First-principles data

Compound; Symmetry; Case; Theory; Remark; Calculated band gap [eV]; observed
α-SnSe; -; +3.6% shear strain between [001] and [100]; rev-vdW-DF2; doubtful; 0.58; unstrained SnSe (Pnma): band gap = 0.88 eV (polycrystal, 95% dense, UV-Vis-NIR reflectance)
PbSiN2; P3m1; +1% biaxial strain in the (0001) plane, other dimensions held; r²SCAN+rVV10; -; 1.27; -
Na4TeO5; P-1, #2; -1.2% biaxial strain in the (100) plane; PBE0@PBE; -; 4.42; -
spinel Co3O4; -; -; PBE; not the ground state; 0.34; -
InSc5N6; C2/m, #12; -; r2SCAN; -; 0.80; -
SiGe7; P3m1, #156; -; HSE06; -; 0.62; -
ZrTiPb2O6; Amm2, #38; -; r²SCANh; -; 3.36; -
Sc2In2AlN5; I4mm; -; PBE; -; 0.23; -
Ga3InSe4; P3m1, #156; -; GW (G0W0 from PBE); -; 1.49; -
GeSi3O8; Pmmm, #47; +2.25% shear strain between [001] and [100]; HSE06@PBE; -; 5.97; -
Al2Ga2N3As; Cm, #8; -1.5% uniaxial strain along [001]; r2SCAN; -; 0.00; -
ZnMgCl4; -; isolated sheet; HSE06; -; 6.51; -
AuSbO2; P3m1, #156; -; LAK; -; 1.76; -
zinc-blende SiGe; F-43m, #216; -; r2SCAN; -; 0.77; Si0.5Ge0.5 (alloy, amorphous): optical gap = 1.43 eV (film, hydrogenated a-Si,Ge:H, about 50 at.% Ge, magnetron sputtered, Tauc plot)
Al3As2Sb; I-4m2; +2% biaxial strain in the (001) plane, other dimensions held; B3LYP; -; 2.22; -
MgCd2ZnTe4; Cm; -1% uniaxial strain along [001]; PBE; -; 0.98; -
HfGeO4; P-421m, #113; on the lattice of HfTiO4; HSE06+D3(BJ); -; 3.98; -
VAlC2; P3m1, #156; +2% biaxial strain in the (0001) plane; PW91; -; 0.00; -
SnGe; Pmma, #51; at 6 GPa; MS2; -; 0.00; -
rock-salt NaH; -; -1.2% uniaxial strain along [001]; LDA; -; 3.45; -
fcc Pd; -; +2% biaxial strain in the (001) plane; revPBE+SOC; -; 0.00; unstrained Pd (Fm-3m): band gap = 0 eV (a metal, no gap)
Ge2Si; P3m1; +3% biaxial strain in the (0001) plane; GFN1-xTB (tight binding); -; 0.24; -
S; P3121, #152; +2.4% biaxial strain in the (11-20) plane, other dimensions held; HSE06@PBE; -; 2.58; unstrained S (orthorhombic, Fddd): band gap = 2.6 eV
Sc2InAlO6; R3; +2% biaxial strain in the (0001) plane; PBE; -; 3.06; -
Ta4Ag2O11; R-3c, #167; -; HSE06; -; 4.11; band gap = 3.9 eV (powder)
VOBr; -; isolated sheet; r2SCAN; -; 0.27; -
BaSrHf2O6; Fm-3m; +3% biaxial strain in the (001) plane; HSE06@PBE; -; 5.20; -
Zn2STe; P3m1, #156; -; PBE; -; 0.35; ZnS0.5Te0.5 (alloy): band gap = 2.36 eV
wurtzite AlN; P63mc, #186; -; r²SCAN0; -; 6.72; band gap = 6.2 eV (adamantine, 300 K)
t-HfO2; -; +2% biaxial strain in the (001) plane, other dimensions held; mBJ; -; 5.95; unstrained HfO2 (monoclinic, P21/c): band gap = 5.54 eV (single crystal, optical measurement quoted from earlier work)
Al3B5N8; Pm, #6; at 1 GPa; HSE06@PBE; -; 2.76; -
GaBiO2Te; I4mm, #107; -; HSE06; -; 0.00; -